Simulation summary

WZrN2 (P-3m1) was studied in PET-OMat-S (machine-learned potential), where its single-crystal elastic constant C44 equals 232.7 GPa, its Poisson's ratio (Hill) equals 0.226, its aggregate compressional wave velocity V_P equals 6.981 km/s, its transverse sound velocity v_t of the polycrystalline aggregate equals 4.155 km/s and its θ_D from the mean sound velocity equals 612.5 K. Nb4VC5 (R-3m) was studied in PET-OMAD-S (machine-learned potential), where its single-crystal elastic constant C44 equals 182.6 GPa. SnPbSe2 (P4/mmm) was studied in PW91 (remark: doubtful), where its single-crystal elastic constant C44 equals 17.83 GPa, its Poisson's ratio (Hill) equals 0.257, its aggregate compressional wave velocity V_P equals 3.555 km/s, its transverse sound velocity v_t of the polycrystalline aggregate equals 2.034 km/s and its θ_D from the mean sound velocity equals 219.3 K. Within PET-OMat-S (machine-learned potential), Ga4InP5 (R3m) is found to have a single-crystal elastic constant C44 of 38.92 GPa. Within PET-MAD-S 1.6 (machine-learned potential), Sc3Y2N5 (I4/mmm) is found to have a single-crystal elastic constant C44 of 140.7 GPa, a Poisson's ratio (Hill) of 0.169, an aggregate compressional wave velocity V_P of 8.378 km/s, a transverse sound velocity v_t of the polycrystalline aggregate of 5.287 km/s and a θ_D from the mean sound velocity of 740.7 K. NbP (niobium phosphide) (I4_1md) was studied in DFT-r2SCAN, where its single-crystal elastic constant C44 equals 108.7 GPa, its Poisson's ratio (Hill) equals 0.256, its aggregate compressional wave velocity V_P equals 7.334 km/s, its transverse sound velocity v_t of the polycrystalline aggregate equals 4.202 km/s and its θ_D from the mean sound velocity equals 552.3 K. Experimentally, it has a C44 of 109 GPa (tetragonal non-centrosymmetric, single crystal, 77 K, ultrasound pulse-echo). Within MACE-MPA-0+D3(BJ) (machine-learned potential), YAlO3 (yttrium orthoaluminate) (R32) is found to have a single-crystal elastic constant C44 of 73.97 GPa, a Poisson's ratio (Hill) of 0.311, an aggregate compressional wave velocity V_P of 7.773 km/s, a transverse sound velocity v_t of the polycrystalline aggregate of 4.074 km/s and a θ_D from the mean sound velocity of 600.9 K. Measurements on YAlO3 (Pnma) find a longitudinal speed of sound of 8.127 km/s (isotropic value from measured K). Measurements on YAlO3 (perovskite structure, Pnma) find a transverse speed of sound of 4.57 km/s (polycrystal). AlIn3Zn2O8 (R-3m) was studied in SevenNet-0 (machine-learned potential), where its single-crystal elastic constant C44 equals 51.90 GPa, its Poisson's ratio (Hill) equals 0.330, its aggregate compressional wave velocity V_P equals 6.035 km/s, its transverse sound velocity v_t of the polycrystalline aggregate equals 3.037 km/s and its θ_D from the mean sound velocity equals 438.0 K. In2AlNP2 (P3m1) was studied in DFT-PBEsol, where its single-crystal elastic constant C44 equals 32.48 GPa. Ga3PAsSb (P3m1) was studied in DFT-PBEsol, where its single-crystal elastic constant C44 equals 34.81 GPa. CuAlTi2O6 (R3) was studied in MACE-MPA-0+D3(BJ) (machine-learned potential), where its single-crystal elastic constant C44 equals 68.03 GPa. Ni4Mn (I4/mmm) was studied in PET-OMat-S (machine-learned potential), where its single-crystal elastic constant C44 equals 132.7 GPa, its Poisson's ratio (Hill) equals 0.181, its aggregate compressional wave velocity V_P equals 5.192 km/s, its transverse sound velocity v_t of the polycrystalline aggregate equals 3.241 km/s and its θ_D from the mean sound velocity equals 481.0 K.